| Crystal | Symmetry | observed | Functional | Remark | Volume [Å³/atom] |
|---|---|---|---|---|---|
| AlCoGe | P4/nmm | - | vdW-DF3-opt2 | - | 15 |
| KRb3CdP2 | R3m | - | SCAN+rVV10 | - | 39 |
| PbSnCd<sub>2</sub>P<sub>4</sub> | I-4 | - | optB88-vdW | - | 28 |
| LiKSeO<sub>4</sub> | Imm2 | - | r²SCAN+D3(BJ)-ATM | - | 18 |
| In<sub>6</sub>TeSe<sub>3</sub>S<sub>4</sub> | P1 | - | r²SCAN | - | 25 |
| BaIrIn4 | Pmma | volume = 25.03 Å³/atom (273 K, diffraction) | PET-OMat-S (machine-learned potential) | - | 26 |
| InAuAg<sub>2</sub> | Imm2 | - | r²SCAN | - | 18 |
| Pb<sub>2</sub>AgCu<sub>3</sub>Te<sub>6</sub> | P1 | - | PET-MAD-S 1.6 (machine-learned potential) | - | 31 |
| Mn<sub>2</sub>RhVSe<sub>8</sub> | P-1 | - | rev-vdW-DF2 | - | 20 |
| monoclinic MoTe<sub>2</sub> | - | MoTe2 (P63/mmc): volume = 24.96 Å³/atom (diffraction) | HSE06+D3(BJ) | - | 23 |
| Pd<sub>2</sub>RuO<sub>6</sub> | P-31m | - | r²SCAN+rVV10 | - | 11 |
| YLaO<sub>3</sub> | P-6m2 | - | MACE-MPA-0 (machine-learned potential) | - | 21 |
| LuB<sub>12</sub> | Fm-3m | - | r²SCAN+rVV10 | - | 8 |
| AlGa<sub>2</sub>InP<sub>2</sub>As<sub>2</sub> | Fmm2 | - | vdW-DF2 | - | 25 |
| HfSeH<sub>2</sub> | R3m | - | r²SCAN | - | 12 |
| Li4Ba2AsP3 | Amm2 | - | LDA | - | 19 |
| Ir<sub>3</sub>Rh<sub>2</sub>CoSr<sub>3</sub>Ge<sub>6</sub> | F222 | - | GGA-PBEsol | - | 18 |
| GaAl<sub>3</sub>Ni<sub>3</sub> | R-3m | - | r²SCAN | - | 13 |
| SiGeC<sub>2</sub> | Pmn2<sub>1</sub> | - | PET-OMat-S (machine-learned potential) | - | 12 |
| AgAuGe<sub>4</sub>P<sub>4</sub> | P2/c | - | GGA-PBEsol | - | 19 |
| Zr2Ti3Si4 | P21/c | - | MACE-MPA-0 (machine-learned potential) | - | 16 |
| Ga<sub>2</sub>Co<sub>3</sub>Mn | Cmmm | - | GGA-PBEsol | - | 11 |
| TaZr<sub>7</sub>C<sub>4</sub> | P3m1 | - | HSE | - | 17 |
| Pd<sub>3</sub>Co<sub>5</sub> | P3m1 | - | GGA-PBEsol | - | 12 |
| Zn<sub>3</sub>Ni<sub>2</sub>IrLa<sub>3</sub> | P-62m | - | GGA-PBEsol | - | 20 |
| Ti4C2PSe | P-6m2 | - | PET-OMAD-S (machine-learned potential) | - | 13 |
| NbPtAg3Pd | Pm | - | GGA-PBEsol | - | 16 |
| NbScO<sub>4</sub> | Pnc2 | - | MACE-MPA-0 (machine-learned potential) | - | 12 |
| Ni<sub>5</sub>PdFeMn<sub>3</sub> | Pmm2 | - | SevenNet-l3i5 (machine-learned potential) | doubtful: it relaxed to a cell whose proportions differ from the given one's by over 8% | 12 |
| CoNb | Pmma | - | GGA-PBEsol | - | 14 |
| Sc4Cu3Ag3 | Amm2 | - | HSE | - | 18 |
| CoFe3Ni8 | Fmmm | - | GGA-PBEsol | - | 11 |